First-principles data

[r²SCAN+D3(BJ)-ATM] In2O3 (Pbcn): volume = 12.3 A^3/atom [experiment: In2O3 (R-3c): volume 12.61 Å³/atom (diffraction)]
[LDA] AuGa, (001) film, about 9 Å thick, with Zn for the outermost Ga: workfunction = 4.52 eV
[GGA-PBE] Ta₂O₅ (ditantalum pentoxide) (Cmmm), (1 0 0) surface plane, thickness t = 5.8 Å: ⟨dNN⟩ = 1.925 Å, z_max − z_min of the slab's atomic positions = 5.205 Å, minimum distance between any two atoms = 1.893 Å
[MACE-MPA-0 (machine-learned potential)] Hf₄ZrCN₄ (R3m): ΔEf = -1.66 eV per atom
[PET-OMat-S+D3(BJ) (machine-learned potential)] Sn3S2Se4 (C2/m): ΔEf = -0.43 eV per atom
[rSCAN] 2H-tungsten(IV) telluride (P6₃/mmc), 2D sheet, number of layers: 1: electron affinity χ = 3.63 eV
[revPBE] CoRhAl(11-20) surface (P3m1), thickness t = 5.4 Å: workfunction = 4.34 eV
[GGA-PBEsol] Ga5PAs4 (R3m): volume = 22.2 A^3/atom
[PBE+D3(BJ)] PAsO₄ (Pnma), 2D sheet, number of layers: 1: calculated lowest direct bandgap = 4.405 eV
[rev-vdW-DF2] Sb₂S₃ (diantimony trisulfide) (R-3m): calculated largest Eg near the Fermi energy = 0.256 eV, calculated highest occupied to lowest unoccupied eigenvalue gap = 0.256 eV [experiment: Sb2S3 (orthorhombic stibnite, Pnma): band gap 1.7 eV (single crystal, optical absorption)]
[GFN1-xTB (tight binding)] NbWMo₂Se₈ (Pmm2), arsenic dopant on a selenium site (As_Se) (site 1 of 4), on 1 of 16 sublattice sites: average DOS within approximately ±0.4 eV of the Fermi level = 0.451 states/eV per atom
[PBE+D3(BJ)] HfSeTe (P-3m1): calculated bandgap = 0.00 eV
[LDA] TiS₂ (titanium disulphide) (P-3m1), 2D sheet, 3-layer slab: workfunction = 6.08 eV
[r²SCAN+D3(BJ)] ZrSnS₄ (P2/m): volume = 23.0 A^3/atom
[LDA] VTiCN (R3m): average DOS within approximately ±0.2 eV of the Fermi level = 0.414 states/eV per atom, mean Fermi velocity ⟨vF⟩ = 4.337 10⁵ m/s
[r²SCAN+D3(BJ)] CdCl₂ (cadmium dichloride) (R-3m), 2D sheet, 2-layer slab: ionization potential = 8.35 eV
[GGA-PBEsol] brookite (titanium(IV) oxide), (0 1 0) surface plane, thickness t = 4.6 Å: ⟨dNN⟩ = 1.827 Å, z_max − z_min of the slab's atomic positions = 3.926 Å, minimum distance between any two atoms = 1.812 Å
[GGA-PBEsol] β-trisilicon tetranitride(0001) surface, thickness t = 7.3 Å: surface energy per unit area = 2.90 J/m2 [experiment: Si3N4 (phase not stated): mean surface energy 1.8 J/m² (powder, clean, not oxidised)]
[optB88-vdW] Ge₄H, 2D sheet: ionization potential = 4.59 eV
[GGA-PBEsol] ordered Mg₀.₇₅Zn₀.₂₅Se (Cm): volume = 25.2 A^3/atom
[r²SCAN] CSi₂(1 0 0) surface (Imm2), thickness t = 9.7 Å (remark: doubtful: it includes the strain energy of another functional's geometry): surface energy per unit area = 1.63 J/m2
[WC] WSe₂ (tungsten(IV) selenide), neutral tungsten vacancy (V_W) in a sheet, 36-site supercell, μ_W at the W-rich limit (remark: doubtful: it includes the strain energy of another functional's geometry): formation enthalpy = 5.45 eV
[PET-OMat-S (machine-learned potential)] In₃P₂As (P3m1): volume = 27.5 A^3/atom
[r²SCAN+D3(BJ)] ordered BiSbSe₀.₅S₀.₅Te₂, 2D sheet (remark: doubtful): electron affinity χ = 4.90 eV